Computed values

| formula | space group | system | method | remark | result | experiment |
|---|---|---|---|---|---|---|
| Ga3As2Sb | I-4m2 | - | DFT-PBEsol | - | average volume per atom 24.6 Å^3/atom | - |
| Hf2TiNbN4 | Pmmm | - | AM05 | - | average volume per atom 10.8 Å^3/atom | - |
| In2TeO | R-3m | - | DFT-PBE | - | average volume per atom 22.0 Å^3/atom | - |
| HfZrTi2O8 | C222 | +3% uniaxial strain along [010], other dimensions held | PET-MAD-S 1.6 (machine-learned potential) | - | strain energy Es 7.342 meV atom⁻¹; σ_uniaxial (tensile > 0) 6.124 GPa | - |
| rutile vanadium(IV) oxide | - | - | PET-OMat-S (machine-learned potential) | doubtful: it relaxed to a cell whose proportions differ from the given one's by over 8%; without LO-TO splitting | ω_max(Γ) 768 cm-1 | VO2 (low-temperature phase, P21/c): highest zone-centre phonon = 710 cm⁻¹ (infrared-active, E perpendicular to a_m, infrared spectroscopy) |
| Mn3SnC | No. 221 | - | MACE-MPA-0 (machine-learned potential) | - | average volume per atom 12.4 Å^3/atom | - |
| Mn2PCl | No. 156 | - | PET-OMat-S (machine-learned potential) | not the ground state | formation enthalpy -0.18 eV per atom | - |
| Pb6SnTe7 | No. 148 | - | DFT-PBE | without LO-TO splitting | ω_max(Γ) 96 cm-1 | - |
| double perovskite barium yttrium niobate | - | - | GW (G0W0 from PBE) | - | computed energy gap 4.49 eV | band gap = 3.8 eV (powder, diffuse reflectance) |
| K3BaSe2Cl | No. 123 | - | rev-vdW-DF2 | - | average volume per atom 39.6 Å^3/atom | - |
| PtNi3SiGe3 | No. 6 | -0.8% (001) biaxial strain | DFT-PBEsol | - | unit-cell parameter a 5.329 Å; b lattice parameter 3.451 Å; c-axis length 5.876 Å; ρ_calc 9.484 g/cm^3; average nearest-neighbor distance 2.340 Å; shortest center-to-vertex distance in the Ge coordination polyhedron 2.298 Å | - |
| Ag3CuIn4 | No. 25 | +1.5% (001) biaxial strain, out-of-plane dimension fixed | PET-OMat-S (machine-learned potential) | - | strain energy Es 3.921 meV atom⁻¹; average in-plane stress (tensile positive) 1.917 GPa | - |